Formula & Symmetry & System & Functional & Remark & Result & experimental value \\
\hline
ZrPtS4 & P2/m & +2% uniaxial strain along [001] & PBE+D3(BJ) & doubtful & mean high-frequency relative permittivity 13.79; mean long-wavelength refractive index 3.713 & - \\
BSb & F-43m, #216 & - & PBEsol & - & mean high-frequency relative permittivity 11.32 & - \\
Ce2TiO6 & P-3m1 & - & PBEsol & doubtful & mean high-frequency relative permittivity 8.778; mean long-wavelength refractive index 2.963 & - \\
SnTl2Cl6 & Fm-3m, #225 & - & r2SCAN & - & mean high-frequency relative permittivity 3.581; mean long-wavelength refractive index 1.892; birefringence n_∥ − n_⊥ relative to the optic axis 0.000 & refractive index 1.886 (powder, at 589 nm, grain immersion in white light) \\